DFT results

ZrSc5GaTe2 in Amm2; PBEsol; N(E) within ~0.4 eV of E_F: 0.912 states/eV per atom; energy of mixing ΔE_mix (reference states: Sc6GaTe2 and Zr6GaTe2, both in space group P-62m): -14.28 meV atom⁻¹
TaWS3Te in P3m1; rev-vdW-DF2 (remark: doubtful); N(E) within ~0.4 eV of E_F: 0.387 states/eV per atom
lead monoxide in P4/nmm, free-standing 2D crystal, thickness of 4 layers; r2SCAN; calculated smallest valence-to-conduction band gap at the same k-point: 2.368 eV; vs experimental value: bulk PbO (P4/nmm): smallest direct gap 2.84 eV (300 K, optical absorption)
α-tantalum hemicarbide in P-3m1, neutral Ta-site vacancy, 27 atoms/cell; LDA; N(E) within ~0.4 eV of E_F: 0.437 states/eV per atom
magnesium thioaluminate in R-3m, free-standing 2D crystal, thickness 1 layer; PBE+D3(BJ); energy of cleavage: 0.28 J m⁻²
Nb6AlSb in Pm-3, Pb incorporated on the Al sublattice, x_Pb = 12.5%; PBEsol; unit cell dimension a: 5.203 Å; ⟨d⟩ from the doped site to its 12 NNs: 2.990 Å; change in average atomic volume: 0.618 %
Li2NbBiO6 in R-3; PBEsol; static dielectric constant: 38.7
CrB-type vanadium monoboride in Cmcm, (001)-oriented surface, 5.9 Å thick layer; LDA; N(E) within ~0.2 eV of E_F: 0.514 states/eV per atom
In2TeSe in Cm, sheet, 2 layers; PET-MAD-S 1.6+D3(BJ) (machine-learned potential); energy of cleavage: 0.30 J m⁻²
Si2GeN4 in P21/m; PBEsol; calculated smallest valence-to-conduction band gap at the same k-point: 3.698 eV
InGaSe2 in P-3m1, sheet, 3 layers; PBE+D3(BJ); energy of cleavage: 0.30 J m⁻²
akimotoite (magnesium metasilicate), (0001)-oriented surface, 13.7 Å thick layer; PBE; average nearest-neighbour interatomic distance: 1.825 Å; film thickness (nucleus to nucleus): 12.02 Å; shortest interatomic distance: 1.760 Å
Ge3Sn3N8 in R-3m, Al incorporated on the Sn sublattice, substituted fraction x = 1/6; LDA (remark: doubtful: it includes the strain energy of another functional's geometry); energy of substitution: -2.12 eV
cubic boron nitride; r2SCAN; calculated energy gap: 4.98 eV; vs experimental value: band gap 6.4 eV (zincblende, 300 K, indirect)
lithium nitridoborate in I41/amd, Si incorporated on the N sublattice, substituted fraction x = 1/8; PBE (remark: doubtful: it includes the strain energy of another functional's geometry); energy of substitution: 4.29 eV
Ga3AlAs4 in Amm2; HSE06@PBE; calculated largest gap near E_F: 1.372 eV; calculated ε(lowest unoccupied) − ε(highest occupied): 1.372 eV; vs experimental value: Ga0.75Al0.25As (alloy, F-43m): band gap 1.81 eV (film, 300 K, direct, reflectivity)